Calculated properties

NbW, (100) surface slab, thickness of about 10 Å, with substitution of the outermost Nb by Ta by DFT (LDA) -> average nearest-neighbor distance 2.668 angstrom, distance between the outermost atomic planes 7.827 angstrom, substituent–host nearest-neighbor distance in the film 2.711 angstrom
B2 TiRu, (110) surface plane, 8.7 Å thick by DFT-PBE -> computed band gap 0.00 eV [lab value: bulk TiRu (B2, Pm-3m): band gap 0 eV (a metal, no gap)]
trigonal ordered InP0.5As0.5 in No. 156, germanium-on-phosphorus substitution (Ge_P), x_Ge = 25% by PBEsol+D3(BJ) -> computed energy gap between occupied and unoccupied states 0.000 eV
orthorhombic AlGa2N3 in No. 44 by HSE06@PBE -> computed band gap 3.78 eV [lab value: AlGa2N3 (alloy, P63mc): band gap 4.09 eV (film, photoluminescence peak)]
monoclinic ordered W0.5Mo0.5Te2 in No. 11, antimony-on-tungsten substitution (Sb_W), site fraction 1/4 by rVV10 -> cell parameter a 6.471 angstrom, lattice parameter b 3.624 angstrom, cell parameter along the c axis 14.32 angstrom, mean distance between the dopant and its 8 nearest neighbours 3.025 angstrom, atomic volume change ΔΩ/Ω0 3.321 %
Nb2AsP in Imm2, neutral Nb vacancy (next to 4 As and 2 P), under +2% of biaxial strain in the (001) plane ({001} on the underlying tetragonal axes), 36-atom cell, from the pure elements by DFT-PBE -> formation energy 3.78 eV
orthorhombic MgTe in No. 36, neutral tellurium interstitial (Te_i), biaxial ε∥ = +1.5% on (10-10), 32 atoms/cell by DFT-PBE -> computed widest DOS gap near the Fermi level EF 1.744 eV, computed energy gap between occupied and unoccupied states 1.744 eV [lab value: undoped MgTe (phase not stated): band gap 3.6 eV]
SiAl2 in P-3m1, (10-10) surface, 7.4 Å film by PW91 -> E_surf 0.73 J m-2
hexagonal WNbS2Se2 in No. 187, neutral selenium on the tungsten site (Se_W), calculated in a cell of 24 atoms by optB88-vdW -> density of states within about 0.4 eV of the Fermi energy 0.517 states/eV per atom
bcc Fe in No. 229, (001) surface plane, 15.6 Å thick by r2SCAN+rVV10 -> density of states within about 0.2 eV of the Fermi energy 0.649 states/eV per atom, spin polarisation in the vicinity of the Fermi level -62.60 %, largest local spin magnetic moment μ_spin 3.165 Bohr magnetons
monoclinic MgBr2 in No. 12 by PBE+D3(BJ) -> cell parameter a 6.606 angstrom, lattice parameter b 3.814 angstrom, cell parameter along the c axis 6.264 angstrom, theoretical density 3.875 g/cm3, average nearest-neighbor distance 2.670 angstrom, mean nearest-neighbour (NN) distance of bromine for a coordination number of 3 2.670 angstrom [lab value: MgBr2 (P-3m1): density 3720 kg/m³ (298 K)]
rhombohedral YTeF in No. 166, (11-20) surface plane, 8.2 Å thick by DFT-PBEsol -> computed smallest direct gap 1.370 eV
In4Se3S in C2/m, sheet, 1 layer by HSE06@PBE -> computed band gap 2.44 eV
β-TaNO in P21/c, (001) surface, 7.7 Å film by vdW-DF-C09 -> CBM depth below vacuum 4.92 eV
rhombohedral GeSb2Se4 in No. 160, atomically thin sheet, number of layers: 1 by revTPSS (remark: doubtful: the gap is so narrow that the bands may be crossed or inverted) -> computed smallest direct gap 0.378 eV
B2 FeCo in No. 221, (110) surface plane, 12.1 Å thick by DFT-PBE -> D(EF) 0.591 states/eV per atom, spin polarisation in the vicinity of the Fermi level -43.81 %, largest local spin magnetic moment μ_spin 2.899 Bohr magnetons
ZrHfS2TeSe, atomically thin sheet by SevenNet-0 (machine-learned potential) -> ΔEf -1.32 eV/atom
tetragonal FeLaGe3 in No. 107, (100) surface plane, 8.6 Å thick by DFT-PBEsol -> density of states within about 0.2 eV of the Fermi energy 0.688 states/eV per atom, spin polarisation in the vicinity of the Fermi level -38.00 %, largest local spin magnetic moment μ_spin 1.962 Bohr magnetons
SnGeBiSb3Te8 in Pm by DFT (LDA) (remark: doubtful: it includes the strain energy of another functional's geometry) -> ΔEf 0.00 eV/atom
MgZnO2 in Cmmm, neutral O vacancy (site 1 of 2), 32-atom cell, from the pure elements by SevenNet-l3i5+D3(BJ) (machine-learned potential) -> formation energy 5.19 eV
rhombohedral Al2NP in No. 160, indium-on-aluminum substitution (In_Al) (4-fold site), site fraction 1/14 by DFT-HSE06 -> computed energy gap between occupied and unoccupied states 0.050 eV
V2MnFe in P4/mmm by PET-OMat-S (machine-learned potential) -> cell volume per atom 11.8 Å³/atom
CoAl, (110) film, about 8 Å thick, with Pt for the outermost Al by DFT-PBEsol -> work function φ 5.01 eV
orthorhombic W2Ta in No. 69, (001) surface plane, 6.7 Å thick by DFT-PBE -> density of states within about 0.2 eV of the Fermi energy 0.873 states/eV per atom
hexagonal Fe4NbTi in No. 186 by DFT (LDA) -> net magnetic moment μ 0.15 μ_B/atom
rhombohedral Al2Mg3O6 in No. 160, neutral aluminum vacancy defect (Vac_Al) (6-fold site), calculated in a cell of 44 atoms by DFT-HSE06 -> computed widest DOS gap near the Fermi level EF 3.287 eV, computed energy gap between occupied and unoccupied states 0.000 eV, total magnetic moment per cell 3 Bohr magnetons, largest local spin magnetic moment μ_spin 0.457 Bohr magnetons
monoclinic AlSc4YN6 in No. 6 by mBJ -> hole eff. mass (directional harmonic avg.) 0.445 m_e
cubic OsCaBa2O6 in No. 225, neutral calcium on the barium site (Ca_Ba), relative to the pure elements, supercell of 30 atoms by DFT (LDA) -> formation energy 0.86 eV
orthorhombic ordered Sn0.25Ge0.75O2 in No. 21 by revTPSS -> cell volume per atom 11.6 Å³/atom
orthorhombic Sn2In2Au in No. 41, zinc-on-gold substitution (Zn_Au), x_Zn = 16.7% by DFT-PBEsol -> density of states within about 0.4 eV of the Fermi energy 0.418 states/eV per atom
monoclinic Zn4CdMgO6 in No. 8, neutral zinc vacancy defect (Vac_Zn) (site 1 of 4), relative to the pure elements, supercell of 36 atoms by DFT-PBE -> formation energy 5.21 eV
trigonal Ta2HfC3 in No. 164, (10-10) surface plane, 11.0 Å thick by DFT (LDA) -> work function φ 4.68 eV